Computed values

* LaAlTe2 (space group Pm, No. 6): PBEsol lowest optical phonon at the zone centre (negative if imaginary) 76.38 cm⁻¹
* Rb3Al2GaBi3H3 (space group R3, No. 146): HSE06 (remark: without LO-TO splitting) top optical phonon 1604 cm⁻¹
* BaPb2Te3 (space group Immm, No. 71): PBEsol volume 36.3 Å³ per atom
* Ga4C2SSe (space group I-4): PBEsol hole mass (harmonic mean over directions) 0.285 m_e, shear modulus (Hill average) 63.15 GPa, Young's modulus (Hill average) 158.4 GPa, elastic constant C11 168.0 GPa, elastic constant C12 72.83 GPa
* BeAg2SnSe4 (space group I-42m, No. 121), in the BeAg2SnS4 lattice: r2SCAN mean distance to the nearest neighbour 2.281 Å, mean distance from the Se site to its first shell of neighbours 2.145 Å
* InAl2P3 (space group Imm2): PET-OMAD-S (machine-learned potential) shear modulus (Hill average) 36.55 GPa, Young's modulus (Hill average) 94.54 GPa, Poisson's ratio (Hill average) 0.293, Vickers hardness (empirical estimate) 5.520 GPa, longitudinal speed of sound in a polycrystal 6.152 km/s, transverse speed of sound in a polycrystal 3.328 km/s
* Sr2NiO2F2 (space group I4/mmm, No. 139): HSE06 largest spin moment on one atom 0.002 μB
* V2MoRu (space group Fm-3m): vdW-DF2 energy of formation -0.26 eV per atom
* Zr4Au (space group I4/mmm): r2SCAN+SOC density of states within about 0.2 eV of the Fermi level 0.894 states/eV per atom
* Zr3SSeTe4 (space group P3m1), +2% biaxial strain in the (0001) plane, other dimensions held: r2SCAN+rVV10 lowest optical phonon at the zone centre (negative if imaginary) 17.31 cm⁻¹
* Mg3YAu4 (space group P4/mmm, No. 123): PET-OMAD-S (machine-learned potential) elastic constant C44 37.85 GPa, Poisson's ratio (Hill average) 0.350, longitudinal speed of sound in a polycrystal 3.442 km/s, transverse speed of sound in a polycrystal 1.653 km/s, elastic Debye temperature 208.6 K
* GeSi2 (space group Imma, No. 74), +0.5% strain applied along the [010] axis: HSE06 computed band gap 1.04 eV
* CaZrH6 (space group Fm-3m): r2SCAN hole mass (harmonic mean over directions) 0.935 m_e
* Ag4Pt2GaSi (space group P-6m2): r2SCAN density 11.06 g/cm³, mean distance to the nearest neighbour 2.630 Å, lattice constant a 4.231 Å, lattice constant c 8.909 Å, mean distance from the Ag site to its 11 nearest neighbours 2.883 Å
* Ni5Ge (space group P2/m, No. 10): rev-vdW-DF2 computed band gap 0.00 eV
* CdMg5S4Te2 (space group P3m1, No. 156): PBEsol elastic constant C13 35.61 GPa, elastic constant C33 70.91 GPa, elastic constant C44 11.09 GPa, Poisson's ratio (Hill average) 0.368, longitudinal speed of sound in a polycrystal 4.521 km/s, transverse speed of sound in a polycrystal 2.067 km/s
* Ir2SbAsSe2 (space group P21): HSE06 computed band gap 1.74 eV
* RbK2OCl (space group P4/mbm, No. 127): MN15-L median energy of the optical transitions 6.535 eV
* tungstenite (tungsten disulphide) (space group P63/mmc, No. 194): r2SCAN+rVV10 volume 18.1 Å³ per atom [observed: volume = 17.68 Å³/atom (diffraction)]
* TiIrGe (space group P-6m2, No. 187), -1.5% strain applied along the [0001] axis: r2SCAN volume 14.8 Å³ per atom
* CClN (space group Pmmn, No. 59), pressurized to 1.5 GPa: GW (G₀W₀@PBE) computed smallest direct gap 8.924 eV
* CoAg5 (space group P4/mmm, No. 123): EAM (force field) volume 16.2 Å³ per atom
* TaCu2In (space group Fm-3m, No. 225), under biaxial strain of +2% in the (110) plane: PET-OMat-S (machine-learned potential) energy relative to the unstrained cell 7.654 meV/atom, mean in-plane stress, positive in tension 3.760 GPa
* TiV4W (space group F-43m, No. 216), under biaxial strain of +2% in the (001) plane, other dimensions fixed: HSEsol (remark: doubtful: the cells may differ in a second way, such as a distortion that only some of them made, so their differences needn't come from the stated change) density of states within about 0.2 eV of the Fermi level 0.747 states/eV per atom, energy relative to the unstrained cell 8.503 meV/atom, mean in-plane stress, positive in tension 7.140 GPa
* PtIn4 (space group Pm-3m, No. 221), in the CoIn4 lattice: HISS+SOC computed band gap 0.00 eV
* NbW2Mo3 (space group Amm2, No. 38): r2SCAN volume 16.1 Å³ per atom
* ordered Zr0.5Ti0.5V5 (space group C2/m, No. 12): PBEsol volume 14.0 Å³ per atom
* Sr3CuAg2As3 (space group R32, No. 155), pressurized to 2 GPa: r2SCAN change in volume -3.268 %
* InGaAlN3 (space group P3m1, No. 156): PET-OMat-S (machine-learned potential) shear modulus (Hill average) 85.98 GPa, Young's modulus (Hill average) 217.2 GPa, elastic constant C11 280.0 GPa, elastic constant C12 87.38 GPa, elastic constant C13 74.05 GPa, elastic constant C33 346.5 GPa
* Zn3AsClI2 (space group Pm, No. 6): PET-OMAD-S+D3(BJ) (machine-learned potential) energy of formation -0.60 eV per atom
* Hf2As3S (space group P4mm): PBEsol (remark: without LO-TO splitting) top optical phonon 269 cm⁻¹
* VWS4 (space group Amm2, No. 38): HSE06+D3(BJ) (remark: doubtful) shear modulus (Hill average) 53.21 GPa, Young's modulus (Hill average) 127.5 GPa, largest spin moment on one atom 1.019 μB, Poisson's ratio (Hill average) 0.198